DFT results

According to DFT-PBEsol, PbSnGe2 (space group P-4m2) (biaxially strained by -1.5% in the (110) plane) has a lattice constant a of 4.389 Å, a lattice constant c of 6.117 Å, a density of 6.641 g/cm³, a mean distance to the nearest neighbour of 2.663 Å, a shortest distance from Pb to its first shell of neighbours of 2.701 Å and a longest distance from Pb to its first shell of neighbours of 2.701 Å.
According to DFT-r2SCAN, TiHfPb2O6 (space group R3m) has a calculated smallest direct gap of 3.116 eV.
At the DFT-PBE level, MgY4ScOs2 (space group R-3m) shows a density of states within about 0.2 eV of the Fermi level of 0.839 states/eV per atom.
At the DFT-PBEsol level, anatase-type stannic oxide (space group I41/amd) (using the ZrO2 cell parameters) shows a mean distance to the nearest neighbour of 2.073 Å and a mean distance from the Sn site to its 6 nearest neighbours of 2.089 Å.
At the WC level, bcc strontium shows a density of states within about 0.2 eV of the Fermi level of 1.245 states/eV per atom and a mean Fermi velocity of 2.713 10⁵ m/s.
At the DFT-r2SCAN level, ZrNiP2 (space group P4/nmm) shows an elastic constant C33 of 259.4 GPa, an elastic constant C44 of 82.35 GPa, a Poisson's ratio (Hill average) of 0.279, a longitudinal speed of sound in a polycrystal of 6.708 km/s, a transverse speed of sound in a polycrystal of 3.714 km/s and an elastic Debye temperature of 505.5 K.
At the DFT-PBE level, TaTiSi4 (space group F222) (uniaxially strained by -0.8% along [100]) shows a volume of 14.3 Å³ per atom.
According to PET-OMat-S (machine-learned potential), FePtNi6 (space group Cmcm) (+1.5% biaxial strain in the (010) plane, other dimensions held) has an energy relative to the unstrained cell of 7.156 meV/atom and a mean in-plane stress, positive in tension of 6.389 GPa.
In experiments on Ga2Pt (Fm-3m), the volume is 17.21 Å³/atom (diffraction). According to DFT-PBE, CaF2-type Ga2Pt has a volume of 18.2 Å³ per atom.
At the HSE03 level, BiSb3SeTe5 (space group Cm) shows a calculated smallest direct gap of 0.321 eV.
As measured, ZnSe (P63mc) has a band gap of 2.79 eV (wurtzite, 0 K). According to GW (G₀W₀@PBEsol), wurtzite zinc(II) selenide (space group P63mc) has a calculated band gap of 2.38 eV.
At the DFT-PBE level, EuNi2Ge2 (space group I4/mmm) (-1% uniaxial strain along [110]) (remark: doubtful) shows a density of states within about 0.2 eV of the Fermi level of 1.318 states/eV per atom and a spin polarisation near the Fermi level of 45.44 %.
Measurements on unstrained Cu3TeS3Cl (R3m) find a highest zone-centre phonon of 359 cm⁻¹ (powder, Raman). At the DFT-PBEsol level, Cu3TeS3Cl (space group R3m) (+3% biaxial strain in (0001), no Poisson relaxation) (remark: without LO-TO splitting) shows a highest zone-center phonon frequency of 325 cm⁻¹.
According to DFT-PBEsol, GaCr2AuO4 (space group C2/m) (biaxially strained by -1% in the (001) plane) (remark: not the ground state) has a calculated band gap of 0.00 eV.
Experiment gives Al (Fm-3m) a volume of 16.41 Å³/atom (diffraction). At the DFT-r2SCAN level, Al (aluminium) (space group I-43d) shows a volume of 17.1 Å³ per atom.
At the DFT-r2SCAN level, Ti4Co7Ge3Si3 (space group R3m) (-3% biaxial strain in the (0001) plane) (remark: doubtful: the average over energy may be far from the value at the Fermi level itself, and can even change the other way) shows a density of states within about 0.4 eV of the Fermi level of 0.694 states/eV per atom.
At the PBE+U level, Mn6LuNaO8 (space group R3) shows a volume of 12.2 Å³ per atom.
At the DFT-PBE level, LaOH (space group Fddd) (at a pressure of 9 GPa) shows a lattice constant a of 7.449 Å, a lattice constant b of 9.113 Å, a lattice constant c of 11.33 Å, a density of 5.386 g/cm³, a mean distance to the nearest neighbour of 2.319 Å and a shortest distance from H to its first shell of neighbours of 2.306 Å.
At the MACE-MPA-0 (machine-learned potential) level, VC (space group P-6m2) (-2% biaxial strain in the (0001) plane) (remark: without LO-TO splitting) shows a highest zone-center phonon frequency of 512 cm⁻¹.
According to DFT-PBEsol, AlF3 (space group Pm-3m) (-1% biaxial strain in the (001) plane) has a mean electron effective mass of 0.55 electron masses.
At the SevenNet-0 (machine-learned potential) level, Bi2Zn3 (space group Pn-3m) shows a lowest optical phonon at the zone centre (negative if imaginary) of -46.07 cm⁻¹.
At the RPBE level, Sr2TiCrTe6 (space group P-3m1) shows a net magnetic moment of 0.27 μB per atom.
At the EAM (force field) level, Fe9CoPtPd (space group Pm) shows a lowest optical phonon at the zone centre (negative if imaginary) of 90.66 cm⁻¹.
At the DFT-r2SCAN level, PbRbCsBrI5 (space group Imm2) shows a calculated band gap of 0.00 eV.